We ran HSE06 on TaO(AsO4) (space group No. 62) and found that its total magnetic moment per atom is 0.0 μ_B/atom. When HfSe3 (space group No. 11) is calculated with optB86b-vdW, the calculated electronic band gap is 0.0 eV. As measured, HfSe3 (P21/m) has a band gap of 1.02 eV. We ran HSE06 on ScRuNOF6 (space group No. 8) and found that its calculated electronic band gap is 4.1 eV. When PbBiSbTe (space group R3m) is calculated with r2SCAN, the volume is 35 A^3/atom. When Ba4AlVO8 (space group Pc) (temperature: 300) is calculated with Boltzmann equation in r²SCAN, the Tr(κL)/3 at room temperature from DFT (r2SCAN) and the Boltzmann transport equation is 0.89 W m-1 K-1, the lowest directional κL at room temperature (r2SCAN, phonon BTE) is 0.73 W m-1 K-1, the anisotropy factor κ_lat(max)/κ_lat(min) at room temperature from the BTE with the r2SCAN meta-GGA is 1.53, the mean fractional phonon linewidth ⟨Γ/ω⟩ at room temperature from r²SCAN is 5.0 % and the wave-like tunneling fraction of the lattice thermal conductivity at room temperature from the Boltzmann transport equation with r2SCAN is 37.07 %. When MgZr2N3 (space group No. 164) is calculated with r²SCAN+rVV10, from the optical spectrum, the conduction-electron plasma energy is 4.42 eV. We ran r²SCAN+rVV10 on NbTeCl3OF4 (space group Cm) and found that its compression modulus is 27 GPa. We ran isotropic Eliashberg theory in r²SCAN on ε-Ag3Sn (space group Pmmn) and found that its Tc obtained from the isotropic Eliashberg equations with the r²SCAN functional is 0.0 K. In experiments on it, the superconducting temperature is 1.36 K. We ran r²SCAN+rVV10 on Y15Bi4Mg5AsSe15 (space group No. 166) and found that its plasma frequency anisotropy ωp,mid/ωp,max along the principal axes is 1, its solar absorptance of a flat surface is 58 %, its daylight transmittance at a film thickness of 200 nm is 6 %, its LSPR quality factor −ε′/ε″ (λ = 555 nm) is 0.00, its reflectance at 555 nm is 12 % and its absolute reflectance anisotropy between polarizations at 555 nm is 1 points. When PrW4Si2 (space group No. 65) is calculated with r2SCAN, the volume is 19 A^3/atom. We ran r2SCAN on PaCoGe (space group No. 216) and found that its theoretical density is 10.56 g cm⁻³ and its cohesive energy Ec is 5.52 eV atom⁻¹. We ran r2SCAN on theta-TaN (space group P-6m2) and found that its total magnetic moment per atom is 0.0 μ_B/atom. We ran r2SCAN on the (11-20) surface of RbTlNb2Mo2O12 (space group No. 160) and found that its IP is 5.5 eV. When NbNF2 (space group No. 26) is calculated with r2SCAN, the total magnetic moment per atom is 0.0 μ_B/atom. When the (102) surface of CaCu4Si3 (space group No. 123) is calculated with r2SCAN, the surface energy γ is 1.1 J/m². We ran r²SCAN+rVV10 on the (010) surface of Mg2ZnSe6 (space group No. 14) and found that its surface energy γ is 0.5 J/m². When kesterite-type Ag2ZnGeSe4 is calculated with r2SCAN, the theoretical density is 5.60 g cm⁻³, the E_hull (compound itself excluded from the hull) is -2 meV atom⁻¹ and the cohesive energy Ec is 3.05 eV atom⁻¹. When Hf16N15 (space group No. 229) is calculated with r²SCAN, for the best-conducting or the mean polarisation (remark: above a zero of ε1 at 3.65 eV that is too damped to count), the lowest plasmon energy (best-conducting or mean polarization) is 19.06 eV. When ZrTi6N7 (space group No. 148) (spin-orbit: if heavy) is calculated with r2SCAN, the logarithmic moment ω_log of the Eliashberg spectral function at the r2SCAN level, after any spin-orbit correction is 32.9 meV, the clean-limit London penetration depth (r2SCAN, with any spin-orbit correction) is 48 nm, the coherence length ξ of the defect-free superconductor from r2SCAN, with any correction for spin-orbit interaction is 88 nm, the superconducting gap variation across the Fermi surface (r2SCAN, SOC-corrected where applicable) is 32 %, the product λ⟨ω²⟩ of EPC constant and mean square phonon frequency in r2SCAN, with any SOC correction is 998 meV² and the Bc(0 K) is 60 mT. We ran HSE06 on WO3 (space group No. 165) and found that its volume is 14 A^3/atom. As measured, WO3 (P21/c) has a volume of 13.24 Å³/atom (diffraction). We ran r²SCAN+rVV10 on Hf3Ti2BeSb3 (space group No. 193) (treated as non-magnetic) and found that its formation energy from the elements is -0.6 eV atom⁻¹. When the (110) surface of Sm4TaN5 (space group No. 12) is calculated with r2SCAN, the surface energy γ is 1.3 J/m². We ran r2SCAN on Al2O3 (space group C2/m) and found that its compression modulus is 117 GPa. When Al2O3 (phase not stated) is measured, the bulk modulus is 250.5 GPa (isothermal, ultrasonic). We ran r2SCAN on Mg13GeO12 (space group P63/mmc) and found that its elastic shear modulus is 119 GPa and its Young's modulus is 282 GPa.